First-principles data

Calculations on lisitsynite (KBSi2O6) (under 3 GPa) with HSE03 yield a computed smallest direct gap of 7.403 eV.
Calculations on ScNbP2I2 (Pm) with PBE+D3(BJ) yield a computed smallest direct gap of 0.767 eV.
With HSE06, we obtain for Hf2GeO6 (Immm) a computed smallest direct gap of 2.608 eV.
With PBE, we obtain for a sheet of BiCl3 (+0.8% uniaxial strain in its plane, at right angles to a shortest lattice vector) a computed smallest direct gap of 3.363 eV.
Calculations on titanium orthosilicate (P-3m1) with PBE yield a computed smallest direct gap of 3.280 eV.
With PBEsol, we obtain for Zr3Si3N8 (R3) ((0001)-plane biaxial strain: +2.4%) a computed smallest direct gap of 2.360 eV.
Calculations on Ba2TiPbO6 (Fm-3m) with PBEsol yield a computed smallest direct gap of 1.578 eV.
With r2SCAN, we obtain for tetragonal copper(I) tetraiodomercurate(II) ((100)-plane biaxial strain: +2.4%) a computed smallest direct gap of 0.813 eV. Measurements on Cu2HgI4 (I-42m) find a band gap of 1.96 eV (film, optical measurement).